First-principles data

GLLB-SC gives SnPtS2Se2 in P2/m, no. 10 a calculated smallest valence-to-conduction band gap at the same k-point of 1.643 eV.
r2SCAN+rVV10 gives a two-dimensional (2D) nanosheet of WMoTe4 in Pmn2_1, no. 31 (2 layers) a work function Φ of 4.69 eV.
GFN1-xTB (tight binding) gives Nb2MoReS8 in Pmm2, no. 25 (remark: doubtful: it relaxed to a cell whose proportions differ from the given one's by over 8%) a near-Fermi-level density of states (DOS, window half-width ≈ 0.4 eV) of 0.649 states/eV per atom and a highest zone-center phonon frequency of the computed cell of 363.5 cm⁻¹.
DFT (PBE) gives MoW5C3Si3 in P31m a near-Fermi-level density of states (DOS, window half-width ≈ 0.4 eV) of 0.401 states/eV per atom.
SevenNet-0 (machine-learned potential) gives Cu2NiSn in P2_1/m, no. 11 a ΔE_f of -0.08 eV per atom. In experiments on Cu2NiSn (alloy, Fm-3m), the formation enthalpy is -56.39 kJ/mol (298 K, tin solution drop calorimetry).
r2SCAN meta-GGA predicts that Si substituting for Al (next to 6 Al, 2 Ni and 3 Pt) in PtNiAl3 in Cm, no. 8 (under -0.5% of biaxial strain in the (11-20) plane, 1 in 18) has a near-Fermi-level density of states (DOS, window half-width ≈ 0.4 eV) of 0.210 states/eV per atom.
DFT (PBE) predicts that Cl substituting for S in CsLaS2 in R-3m (1 in 14) has a cell parameter a of 4.346 Å, a c-axis lattice parameter of 24.20 Å, an avg. dopant–NN distance (3 neighbors) of 3.114 Å and a relative variation of the volume per atom of -0.284 %.
DFT (PBEsol) gives the (11-20) surface plane of KCrS2 in R-3m, no. 166 (7.2 Å film) a largest single-site spin moment (m_max) of 2.680 μ_B.
RPBE gives a neutral Si vacancy in Si in I41/amd (under -0.8% of biaxial strain in the (001) plane, 32-atom cell, from the pure elements) (remark: doubtful: it includes the strain energy of another functional's geometry) an energy of formation of 3.10 eV. Experiment gives Si (Fd-3m) a vacancy formation energy of 4 eV (high-purity bulk, sealed in hydrogen atmosphere).
DFT-LDA gives the (110) surface plane of ZrNiSn half-Heusler (6.4 Å film) a surface energy σ of 2.24 J m-2.
Stillinger-Weber (force field) gives CdHgTe2 in R3m, no. 160 an average volume per atom of 33.8 Å^3/atom.
r2SCAN0 predicts that BaSrZrTiO6 in F-43m has a calculated electronic band gap of 5.05 eV.